[r2SCAN meta-GGA] Nb7B6C3 (space group Cmmm, No. 65): mean atomic volume = 11 A^3/atom [experiment: volume 10.53 Å³/atom (diffraction)]
[DFT (PBEsol)] Sc3AlN (space group Pm-3m): PBEsol orientation-averaged coefficient of linear thermal expansion α at 300 K in the full quasiharmonic approximation = 8.2 ×10⁻⁶ K⁻¹, PBEsol percentage of the other modes' thermal expansion cancelled at 300 K by phonons that stiffen on expansion = 0.0 %, mismatch of mean αL(300–1000 K) with 8 × 10⁻⁶ K⁻¹ (DFT-PBEsol) = 1.2 ×10⁻⁶ K⁻¹